- NbRuP (space group Pnma), (001) surface, 14.3 Å film: PBEsol density of electronic states g(E) within roughly 0.2 eV on either side of the Fermi level 0.607 states/eV per atom
- ordered Nb2CSi0.5Ge0.5 (space group P-6m2), phosphorus at the carbon position, 1/8 substitution: PBEsol density of electronic states g(E) within roughly 0.4 eV on either side of the Fermi level 0.391 states/eV per atom
- Nb4W3C3N4 (space group P3m1), arsenic at the nitrogen position (site 4 of 4), with 8.33% arsenic: MS2 density of electronic states g(E) within roughly 0.4 eV on either side of the Fermi level 0.203 states/eV per atom
- LiTl2GaF6 (space group P-3m1): PBEsol (remark: without LO-TO splitting) highest-frequency Γ mode without LO–TO splitting 558 cm⁻¹
- (10-10)-oriented ScZr8 surface (space group P6/mmm), thickness t = 7.4 Å: HSE06 density of electronic states g(E) within roughly 0.2 eV on either side of the Fermi level 1.226 states/eV per atom
- MnV2ZrO6 (space group R3), neutral interstitial hydrogen atom, 40-atom supercell, elemental reference states: PBEsol E_form 1.18 eV
- (110)-oriented LiVSi2O6 clinopyroxene surface (space group C2/c), thickness t = 12.5 Å: MVS CBM depth below vacuum 4.36 eV
- (100)-oriented AgCd2AlSe4 surface (space group I-42m), thickness t = 9.0 Å: PBEsol ionization energy 5.86 eV
- Pd4AuZn5 (space group P4/mmm), (110) surface, 8.1 Å film: optB88-vdW (remark: doubtful: it includes the strain energy of another functional's geometry) surface energy 1.33 J m-2
- (110)-oriented NbW4 surface (space group C2/m), thickness t = 8.5 Å: SCAN+rVV10 (remark: doubtful: it includes the strain energy of another functional's geometry) surface energy 3.92 J m-2
- Te (space group C2): LDA Hill-averaged shear modulus G_H 23.45 GPa, VRH-averaged elastic modulus E 58.60 GPa, ν_VRH 0.250, v_L (polycrystal) 3.264 km s⁻¹, v_t (polycrystal) 1.885 km s⁻¹, Debye temperature Θ_D from the average sound velocity 196.0 K; vs expt.: Te (P3121): shear modulus = 15.4 GPa, Young's modulus = 41 GPa, Debye temperature = 153 K (low-temperature value); Te (P3221): transverse speed of sound = 1.41 km/s (polycrystal, 98% dense, ultrasonic pulse-echo); Te (hexagonal, P3121): Poisson's ratio = 0.33, longitudinal speed of sound = 2610 m/s (293 K)
- YSc3Sb3Te (space group Amm2): HSE06 (remark: doubtful: it includes the strain energy of another functional's geometry) formation energy -1.26 eV/atom
- SrGeV2O8 (space group C2/m), (110) surface, 9.2 Å film: PET-OMAD-S (machine-learned potential) surface energy 0.79 J m-2
- YSc2GaC (space group P4/mmm): HSEsol single-crystal elastic constant C33 244.3 GPa, single-crystal elastic constant C44 76.49 GPa, ν_VRH 0.165, v_L (polycrystal) 7.032 km s⁻¹, v_t (polycrystal) 4.454 km s⁻¹, Debye temperature Θ_D from the average sound velocity 546.1 K
- Cs2PbSn2Te4 (space group C2/m): PBEsol (remark: doubtful) electron effective mass m* 0.25 m₀
- In5GaP4As2 (space group P3m1), neutral As-on-In antisite (site 5 of 5), 36-atom cell: r2SCAN net spin magnetic moment per cell 0.000 Bohr magnetons, maximum local spin moment 0.000 Bohr magnetons
- ordered CsTiTe1.5Se0.5 (space group P1): HSE06 formation energy -1.18 eV/atom
- Mg7TiH16 (space group Fm-3m): r2SCAN (remark: doubtful) spin polarisation of the electronic states near the Fermi level -10.36 %
- (010)-oriented ordered MgPbSe1.5Te0.5 surface (space group P1), thickness t = 10.4 Å: HSE06 (remark: doubtful: the cell's symmetry or starting geometry may have kept it from a lower structure) calculated band gap 1.61 eV
- MoMn2Al (space group P4/mmm): PBEsol unit-cell edge length a 2.945 angstrom, lattice parameter c 5.753 angstrom, crystallographic density D_x 7.749 g/cm3, mean NN distance 2.522 angstrom, smallest interatomic separation 2.513 angstrom
- MgZn5Se4Te2 (space group P31m), (10-10) surface, 6.2 Å film: PBEsol ionization energy 5.92 eV
- (0001)-oriented SrAg2S2 surface (space group P-3m1), thickness t = 13.8 Å: LAK ionization energy 4.75 eV
- ZnWO4 (space group P2/c), tin at the zinc position, 1/4 substitution: WC (remark: doubtful: it includes the strain energy of another functional's geometry) substitutional energy 1.53 eV
- Zr4CuAs (space group P4/mcc), palladium at the copper position, 1/4 substitution: PBEsol density of electronic states g(E) within roughly 0.4 eV on either side of the Fermi level 0.877 states/eV per atom